First-principles data

| Formula | Symmetry | System | Functional | Remark | Result | observed |
|---|---|---|---|---|---|---|
| rhombohedral InAl4SbAs4 | #160 | +1% biaxial strain in the (11-20) plane | HSE06 hybrid DFT | - | strain normal to the (11-20) plane -0.579 % | - |
| tetragonal Ti3In | #123 | - | MS-PBEl | doubtful: it includes the strain energy of another functional's geometry | formation energy -0.14 eV/atom | - |
| orthorhombic ScFeO3 | #38 | on the lattice of TiFeO3 | optB88-vdW | - | density of states within about 0.2 eV of the Fermi level 0.454 states/eV per atom; spin polarisation near the Fermi level -66.42 %; largest spin moment on one atom 3.219 μB | unstrained ScFeO3 (R3c): ordered moment 3.71 μB (for Fe, 5 K, neutron powder diffraction) |
| orthorhombic Sr4Au4AsP3 | #44 | - | DFT (PBEsol) | - | formation energy -0.82 eV/atom | - |
| In4Ga2AsP3Sb2 | P1 | - | HSE06 hybrid DFT | - | hole mass (harmonic mean over directions) 0.117 m_e; energy of mixing from In2GaAs2Sb and In2GaP2Sb in the Cm structure -1.803 meV/atom | - |
| rhombohedral La3Au3BiSbPH3 | #146 | - | rMS-RPBEl | - | electron effective mass 0.26 m_e | - |
| hexagonal LiTaO2 | #194 | - | PET-OMAD-S (machine-learned potential) | - | bulk modulus 150 GPa | - |
| SrCu3S3O | Pm | - | r2SCAN meta-GGA | - | volume 19.5 Å³/atom | - |
| rhombohedral PbCd5S6 | #146 | - | DFT (PBEsol) | - | elastic constant C13 41.79 GPa; elastic constant C33 55.38 GPa; elastic constant C44 12.75 GPa; Poisson's ratio (Hill average) 0.395; longitudinal speed of sound in a polycrystal 3.602 km/s; transverse speed of sound in a polycrystal 1.503 km/s | - |
| monoclinic Rb2Zn2OSe2 | #12 | +2% uniaxial strain along [100] | r2SCAN meta-GGA | - | static dielectric constant 9.5 | - |
| La3Tl3Se2STe3 | Cm | - | DFT (PBEsol) | - | volume 32.9 Å³/atom | - |
| tetragonal Tl3RbS2 | #115 | at 0.5 GPa | HSE06 hybrid DFT | doubtful | calculated band gap 0.40 eV | - |
| orthorhombic In5PAs2Sb2 | #44 | +3.6% shear strain between [100] and [001] | SCAN0 | doubtful: the step to a band edge, which was taken from another method's bands, may not hold here | calculated smallest direct gap 0.786 eV | - |
| tetragonal Ta5Hg | #123 | on the lattice of Zr5Hg | DFT (PBEsol) | - | lowest optical phonon at the zone centre (negative if imaginary) -30.25 cm⁻¹ | - |
| LaYBi2 | R-3m | +0.5% biaxial strain in the (10-10) plane | r2SCAN meta-GGA | - | density of states within about 0.2 eV of the Fermi level 0.104 states/eV per atom; energy relative to the unstrained cell 0.497 meV/atom; mean in-plane stress, positive in tension 0.468 GPa | - |
| tetragonal Hf4TaW3Si4 | #121 | -1.5% biaxial strain in the (001) plane | DFT (PBEsol) | doubtful | density of states within about 0.4 eV of the Fermi level 0.462 states/eV per atom | - |
| Cu3Au-type TiIr3 | - | -1% biaxial strain in the (001) plane | OFR2 | - | density of states within about 0.2 eV of the Fermi level 0.661 states/eV per atom; mean Fermi velocity 4.910 10⁵ m/s; energy relative to the unstrained cell 4.449 meV/atom; mean in-plane stress, positive in tension -4.902 GPa | - |
| rhombohedral In4PSb3 | #160 | - | DFT (PBEsol) | - | volume 32.2 Å³/atom | - |
| LuTiSbO6 | P312 | - | DFT (PBEsol) | doubtful | hole mass (harmonic mean over directions) 2.355 m_e | - |
| monoclinic La4NAsSb2 | #10 | - | HSE06 hybrid DFT | - | calculated band gap 0.00 eV | - |
| monoclinic ScSbSe3 | #11 | - | PET-OMAD-S+D3(BJ) (machine-learned potential) | - | formation energy -0.95 eV/atom | - |
| tetragonal La2YSn | #123 | - | HSE06 hybrid DFT | - | elastic Debye temperature 220.1 K | - |
| B2 NiMn | Pm-3m | +4.5% uniaxial strain along [001], other dimensions held | r2SCAN+SOC | - | magnetic moment 2.40 μB/atom | - |
| rhombohedral Cd2Mg3S2Te3 | #160 | - | HISS | - | calculated smallest direct gap 1.833 eV | - |
| tetragonal magnesium indium selenide | #121 | - | PET-MAD-S 1.6 (machine-learned potential) | - | volume 28.7 Å³/atom | - |
| tetragonal In5As4Sb | #119 | +2.4% uniaxial strain along [001] | WC | - | volume 30.0 Å³/atom | - |
| hexagonal SnSTe | #186 | +2% uniaxial strain along [1-100] | HSE06+D3(BJ) | - | lowest optical phonon at the zone centre (negative if imaginary) 31.22 cm⁻¹ | - |
| rhombohedral BaPdCuGa | #160 | +3% biaxial strain in the (0001) plane | HSE06 hybrid DFT | - | density of states within about 0.2 eV of the Fermi level 0.479 states/eV per atom; mean Fermi velocity 6.150 10⁵ m/s; energy relative to the unstrained cell 20.31 meV/atom; mean in-plane stress, positive in tension 4.344 GPa | - |
| TiVAl6 | P4/mmm | - | r2SCAN meta-GGA | - | resistivity from phonons at 300 K (in the basal plane) 17.74 μΩ cm; resistivity from phonons at 300 K (along c) 23.67 μΩ cm; electron-phonon coupling constant λ 0.112; electrons' mean free path at 300 K 14.87 nm | - |
| rhombohedral RbCa2BO3Br2 | #155 | - | r2SCAN meta-GGA | - | formation energy -2.68 eV/atom | - |
| tetragonal Mn2Co4Al3In3 | #139 | - | DFT (PBEsol) | doubtful: two programs disagree under PBEsol | magnetic moment 0.42 μB/atom | - |
| rhombohedral V3Fe5 | #155 | - | PET-OMat-S (machine-learned potential) | - | bulk modulus 168 GPa | - |